HSE predicts that SrMg<sub>5</sub>N<sub>4</sub> (space group P-3m1) has an energy of formation of -0.66 eV/atom. r²SCAN gives Th<sub>2</sub>MnIr<sub>2</sub> (space group Immm) an energy of formation of -0.79 eV/atom. r²SCAN gives Sc<sub>3</sub>Mo<sub>8</sub>N<sub>16</sub> (space group R-3m) an energy of formation of -0.89 eV/atom. HSE gives BiAs<sub>3</sub>O<sub>6</sub> (space group P2<sub>1</sub>) an energy of formation of -1.18 eV/atom. HSE06+D3 predicts that V<sub>2</sub>O<sub>5</sub> (space group Pnma) has an energy of formation of -2.22 eV/atom. As measured, V2O5 (Pmmn) has a formation enthalpy of -1550 kJ/mol (298 K, Kubaschewski thermochemical tables). r2SCAN+rVV10 predicts that Ba<sub>3</sub>ThS<sub>7</sub> (space group Imm2) has an energy of formation of -2.05 eV/atom. r²SCAN predicts that ZnRe<sub>2</sub>N<sub>4</sub> (space group Pnnm) has an energy of formation of -0.17 eV/atom. r²SCAN predicts that GdAg<sub>16</sub>Al<sub>7</sub>B<sub>8</sub>O<sub>32</sub> (space group I-4) has an energy of formation of -1.85 eV/atom. HSE gives TlDyO<sub>2</sub> (space group R-3m) an energy of formation of -2.38 eV/atom. HSEsol gives Mg8Cd8Sn16P31N (space group P1) an energy of formation of -0.24 eV/atom. r²SCAN predicts that TaC (space group P6<sub>3</sub>/mmc) has an energy of formation of -0.34 eV/atom. In experiments on TaC (Fm-3m), the formation enthalpy is -146.4 kJ/mol (single crystal, 298 K). r²SCAN gives Cs<sub>2</sub>B<sub>3</sub>C<sub>15</sub> (space group P6<sub>3</sub>/mmc) an energy of formation of -0.07 eV/atom. r²SCAN gives Co<sub>5</sub>Ge<sub>2</sub>Sb (space group I4/mcm) an energy of formation of 0.15 eV/atom. r2SCAN+rVV10 predicts that CsPdGa<sub>2</sub> (space group R-3m) has an energy of formation of -0.36 eV/atom. r²SCAN gives CsCo<sub>3</sub>S<sub>4</sub> (space group P6/mmm) an energy of formation of -0.65 eV/atom. r²SCAN predicts that NdMo<sub>6</sub>As<sub>2</sub>S<sub>6</sub> (space group R-3) has an energy of formation of -0.80 eV/atom. r²SCAN gives ordered MgHf<sub>0.5</sub>Zr<sub>2</sub>Ti<sub>0.5</sub>N<sub>4</sub> (space group C2/m) an energy of formation of -1.79 eV/atom. GGA-PBEsol gives CaPt<sub>8</sub>Zn<sub>23</sub> (space group P4/mmm) an energy of formation of -0.40 eV/atom. r²SCAN predicts that ordered Hg<sub>0.5</sub>Cd<sub>0.25</sub>Zn<sub>0.25</sub>S (space group Cm) has an energy of formation of -0.54 eV/atom. r²SCAN predicts that Ag<sub>4</sub>MoTeO<sub>8</sub> (space group F-43m) has an energy of formation of -0.95 eV/atom. r2SCAN+rVV10 predicts that CsHf<sub>2</sub>OTe<sub>2</sub> (space group P4/mmm) has an energy of formation of -1.64 eV/atom. r2SCANh predicts that Ca<sub>11</sub>ThC<sub>24</sub> (space group C2/m) has an energy of formation of -0.14 eV/atom. r²SCAN gives La<sub>3</sub>ZnAlO<sub>7</sub> (space group P6<sub>3</sub>) an energy of formation of -3.25 eV/atom. r²SCAN predicts that Ni<sub>2</sub>ZnGa (space group Fm-3m) has an energy of formation of -0.33 eV/atom. r²SCAN predicts that Zr<sub>2</sub>AsSe (space group P6<sub>3</sub>/mmc) has an energy of formation of -1.37 eV/atom. r2SCAN+rVV10 predicts that Cs<sub>5</sub>Pd<sub>7</sub>Sc<sub>5</sub>Te<sub>19</sub> (space group P3m1) has an energy of formation of -0.93 eV/atom. r²SCAN predicts that TiAlSi (space group Fdd2) has an energy of formation of -0.36 eV/atom. r²SCAN predicts that Zr8GeSi7 (space group Cm) has an energy of formation of -0.96 eV/atom. r²SCAN predicts that Os<sub>3</sub>Ir<sub>7</sub>Al<sub>11</sub> (space group Cmmm) has an energy of formation of -0.91 eV/atom. r²SCAN predicts that RhCu<sub>12</sub>Ga<sub>3</sub> (space group P4/mmm) has an energy of formation of -0.09 eV/atom. HSEsol gives MgAlGeN<sub>3</sub> (space group P2<sub>1</sub>) an energy of formation of -1.00 eV/atom. r²SCAN predicts that PbReO<sub>4</sub> (space group Cmcm) has an energy of formation of -1.63 eV/atom.